DFT results

GGA-PBEsol gives ZnBr3 (space group C2) a mean atomic volume of 32.3 Å3/atom.
HSE gives Mo5Ir (space group Amm2, No. 38) a density of states within about 0.2 eV of the Fermi energy of 0.775 states/eV per atom.
GGA-PBEsol predicts that GeTiO3 (space group I4/m, No. 87) has an E_f of -2.31 eV/atom.
DFT-LDA gives V2Sn3S6Se4 (space group P3m1, No. 156) (ε_[11-20] = +3%, uniaxial) (remark: doubtful: the cells may differ in a second way, such as a distortion that only some of them made, so their differences needn't come from the stated change) a density of states within about 0.4 eV of the Fermi energy of 0.398 states/eV per atom.
PBEsol+SOC predicts that Ru2Ir9Co (space group P4/mmm) has a magnetization M of 0.07 μB per atom.
evGW@r2SCAN predicts that Sr2MnBr6 (space group R-3, No. 148) has a theoretical E_gap of 6.22 eV.
r²SCAN predicts that MgHf2N (space group R-3m, No. 166) (R-3m symmetry prior to optimization) has a density of states within about 0.2 eV of the Fermi energy of 0.508 states/eV per atom and a mean Fermi speed of 3.914 10⁵ m/s.
PET-OMAD-S (machine-learned potential) gives LaCuAuGa2 (space group I-4m2, No. 119) an E_f of -0.54 eV/atom.
GW (G₀W₀@r2SCAN) predicts that copper aluminium ditelluride (space group Ama2, No. 40) has a theoretical E_gap of 0.61 eV. In the lab, CuAlTe2 (I-42d) shows a band gap of 2.06 eV.
r²SCAN predicts that gamma-magnesium dihydride (space group Pbcn, No. 60) (ε_[010] = -1.6%, uniaxial) has an electron effective mass of 0.53 m_0.
GLLB-SC predicts that SiGeO4 (space group I-4) (+3.6% shear strain between [100] and [001]) has a theoretical E_gap of 8.49 eV.
HISS gives L12 FePd3 (space group Pm-3m, No. 221) (ε_[110] = -2.4%, uniaxial) (remark: doubtful: the cells may be in different spin or electronic states, so their differences needn't come from the stated change) a magnetization M of 1.07 μB per atom. Measurements on unstrained FePd3 (Pm-3m) find a saturation moment per atom of 1.09 μB (experimental moment per formula unit).
HSE gives γ-trisilicon tetranitride (ε_[110] = -0.8%, uniaxial) a crystallographic density Dx of 4.092 g/cm³, a mean nearest-neighbor separation of 1.793 angstrom, a d_min(N–first shell) of 1.761 angstrom, a largest N–ligand distance in the first coordination shell of 1.875 angstrom and an average transverse strain of 0.130 %. In experiments on unstrained Si3N4 (γ, spinel, Fd-3m), the density is 4.03 g/cm³.
DFT-LDA gives CoCu4Al7 (space group Cmm2, No. 35) (remark: doubtful: it includes the strain energy of another functional's geometry) an E_f of -0.15 eV/atom.
r²SCAN predicts that InGa3Sb3As7 (space group R3m, No. 160) (at the lattice parameters of InGa3Al3As7) has a density of states within about 0.4 eV of the Fermi energy of 0.267 states/eV per atom.
HSE predicts that Ca2Ir3As4 (space group P4mm, No. 99) (remark: doubtful) has a density of states within about 0.2 eV of the Fermi energy of 0.261 states/eV per atom.